formula  symmetry  system  measured  method  result
tetragonal Nb4CrSi3(3 2 1) slab  I4/mcm, No. 140  nonmagnetic calculation  -  PBEsol  electron work function 4.35 eV
orthorhombic LaLuO3  Pnma, No. 62  -  -  r²SCAN  G 75 GPa; modulus of elasticity 193 GPa
rhombohedral NdAl3(BO3)4  -  -  -  r²SCAN  max. principal κL (300 K, BTE, r2SCAN) 10.12 W m⁻¹ K⁻¹
hexagonal GaSe  P-6m2, No. 187  temperature: 300  thermal conductivity 16.2 W/(m K) (single crystal, in the basal plane, 300 K, read from curves of Guseinov & Rasulov 1966)  Boltzmann equation in the hybrid HSE06+D3  mean phonon thermal conductivity at 300 K from Boltzmann transport with the HSE06 hybrid functional 16.89 W m⁻¹ K⁻¹; LTC in the most thermally resistive direction at 300 K from the phonon Boltzmann equation at the HSE06 level 2.63 W m⁻¹ K⁻¹; HSE06 Boltzmann-transport lattice thermal conductivity anisotropy (highest/lowest direction) at 300 K 9.13; mode-averaged relative phonon linewidth ⟨Γ/ω⟩ (HSE06 + BTE, 300 K) 0.71 %; coherence (tunnelling) conductivity normalised to total κL at 300 K (HSE06 + BTE) 0.27 %
tetragonal Th3Si2  P4/mbm, No. 127  -  -  the bands' velocities (r²SCAN, with PBEsol's spin-orbit correction)  plasma energy ħω_p calculated with r2SCAN, including any SOC shift 2.81 eV
PbTi2O6  Pbcn  temperature: 300  -  r²SCAN  κph ∥ c (300 K, BTE, r2SCAN) 4.49 W m⁻¹ K⁻¹
HfZrSeS5  Pm  -  -  r²SCAN+rVV10  G 24 GPa; modulus of elasticity 60 GPa
cubic LiTl  Fd-3m, No. 227  -  LiTl (β-brass type, Pm-3m): formation enthalpy -53.6 kJ/mol (298 K)  r²SCAN  formation energy -0.19 eV per atom
tetragonal Li5Ba3Cu2  P4/mbm, No. 127  -  -  r²SCAN  calculated density 3.20 g/cc; E_hull (compound itself excluded from the hull) 60 meV atom⁻¹; E_coh per atom 2.14 eV per atom; density of states at the Fermi level 0.49 per eV per atom
tetragonal Cu3BSe4  I-42m, No. 121  -  -  r²SCAN  line resistivity at 8 nm linewidth and 300 K (square cross-section, r2SCAN with any spin-orbit coupling correction) 51.6 μΩ·cm; electron mean free time in the Drude model at 300 K 15.7 fs; ρph(77 K) from Ziman's formula (r2SCAN, with any SOC correction) 5.37 μΩ·cm; intraband plasma energy at the r2SCAN level 3.10 eV; relative increase in electron-phonon resistivity with temperature at 300 K in r²SCAN (spin-orbit correction included, if any) 0.374 % per K; r2SCAN electrical resistivity anisotropy ratio (max/min, including any SOC correction) 1.31
tetragonal Cu5MgO8  I-4m2, No. 119  -  -  Boltzmann equation in r²SCAN+U  wave-like tunneling fraction of the lattice thermal conductivity at 300 K from the Boltzmann transport equation with r2SCAN+U 2.61 %; average phonon linewidth-to-frequency ratio at 300 K from the Boltzmann transport equation with r2SCAN+U 1.25 %
rhombohedral BaPb2Bi2(0001) slab  R-3m, No. 166  -  -  r²SCAN+rVV10  electron work function 3.45 eV
rhombohedral Sr3Au2(11-20) slab  R-3, No. 148  -  -  r²SCAN  surface energy σ 0.50 J/m^2
rhombohedral ScHfNb2C4  R-3m, No. 166  -  -  r²SCAN, intrinsic part, bands filled at 300 K  intrinsic spin Hall conductivity calculated with r²SCAN -25 ħ/e S/cm; r2SCAN spin Hall conductivity with spin polarization parallel to the spin current 49 ħ/e S/cm
Ga5As3Se3  Pmm2  -  -  Boltzmann equation in the hybrid HSE06  coherence (tunnelling) conductivity normalised to total κL at 300 K (HSE06 + BTE) 1.00 %; HSE06 Boltzmann-transport lattice thermal conductivity anisotropy (highest/lowest direction) at 300 K 2.39; LTC in the most thermally resistive direction at 300 K from the phonon Boltzmann equation at the HSE06 level 6.03 W m⁻¹ K⁻¹; mode-averaged relative phonon linewidth ⟨Γ/ω⟩ (HSE06 + BTE, 300 K) 0.70 %; mean phonon thermal conductivity at 300 K from Boltzmann transport with the HSE06 hybrid functional 9.78 W m⁻¹ K⁻¹; HSE06 mean lattice thermal conductivity κ_lat at 300 K including boundary scattering in 20 nm grains 2.64 W m⁻¹ K⁻¹
ErCo2Si2  I4/mmm  -  -  r²SCAN  imaginary part of the interband dielectric function averaged over 800–2500 nm 32.1; average C_abs/V of a small sphere in water (λ = 700–1350 nm) 6.7 μm² per μm³; average C_abs/V of a small sphere in water (λ = 400–700 nm) 18.2 μm² per μm³
tetragonal In4Sb3Se  I4/mmm, No. 139  -  -  r²SCAN+rVV10  formation energy -0.21 eV per atom
Zr6FeSn2  P-62m  -  -  r²SCAN  maximum local magnetic moment 1.81 μ_B; saturation magnetisation μ_0M_s 0.00 T; absolute value of the spin polarization at EF 0.00 %; ferromagnetic stabilization energy relative to the lowest competing magnetic order -5 meV per magnetic atom
orthorhombic NbOsB(2 1 0) slab  Pbam, No. 55  -  -  r²SCAN  surface energy σ 3.40 J/m^2
monoclinic ZnWO4  P2/c, No. 13  -  volume 11.03 Å³/atom (diffraction)  r²SCANh  cell volume per atom 10.9 A^3/atom
hexagonal PrZn5  P6/mmm, No. 191  -  -  r²SCAN  calculated density 7.43 g/cc; E_hull (compound itself excluded from the hull) -1 meV atom⁻¹; density of states at the Fermi level 0.33 per eV per atom
tetragonal BaLaCuO2(BO3)  P4bm, No. 100  -  -  r²SCAN  calculated density 6.12 g/cc; E_hull (compound itself excluded from the hull) -16 meV atom⁻¹; E_coh per atom 6.09 eV per atom
monoclinic Sr3Mg2Sb4  C2/m, No. 12  -  -  r²SCAN+rVV10  calculated density 4.65 g/cc; E_hull (compound itself excluded from the hull) 27 meV atom⁻¹; E_coh per atom 3.30 eV per atom; density of states at the Fermi level 0.11 per eV per atom
triclinic Pb3P4O13  P-1, No. 2  -  -  HSE06+D3  calculated E_gap 5.50 eV